rock-salt potassium bromide [No. 225], at the r2SCAN+rVV10 geometry by G₀W₀@r2SCAN -> computed energy band gap 7.62 eV; vs observed: band gap 7.4 eV
Ga4SnSe7 [Pc] by rev-vdW-DF2 -> computed energy band gap 1.59 eV; vs observed: band gap 2.55 eV
KSb [P21/c], on the r2SCAN+rVV10 structure by G₀W₀@PBE -> computed energy band gap 1.36 eV; vs observed: band gap 0.9 eV
Na2Ti2As2O [I4/mmm] by PBE+D3 -> computed energy band gap 0.00 eV